- hexagonal Zr5Al3N(11-22) slab [P63/mcm]: the study of adsorption in HSE06+D4 (starting from r²SCAN's structures) E_ads(H) from HSE06+D4 -1.322 eV
- tetragonal ZrNi2Si2 [I4/mmm]: r²SCAN mean atomic volume 14 Å³ per atom; vs experimental value: volume 13.61 Å³/atom (diffraction)
- tetragonal MgCd2Te3 [I-4m2]: r²SCAN+rVV10 computed energy gap 1.7 eV
- rhombohedral ZnHfO3 [R-3c]: HSE06 computed Eg^dir 5.28 eV, computed E_gap with SO coupling 5.24 eV
- monoclinic CaSiO3 [P21/c]: r²SCAN mean atomic volume 12 Å³ per atom; vs experimental value: CaSiO3 (P-1): volume 12.18 Å³/atom (diffraction)
- cubic Na15Ge4(1 1 0) slab [I-43d]: r²SCAN (remark: on the first side of (110), N next to Na, H to Ge) NH3 dissociated-state energy with the fragments next to each other (r2SCAN meta-GGA) -0.66 eV
- orthorhombic Y7HgS5 [Cmcm]: r²SCAN+rVV10 calculated density 5.51 g/cm³, signed distance to the hull of all other phases (positive above) 5 meV atom⁻¹, cohesive energy 5.49 eV atom⁻¹, DOS at EF 0.54 per eV per atom
- triclinic Ag8Hg3RhGe4Te8S8 [P1]: r²SCAN net spin moment 0.0 μB per atom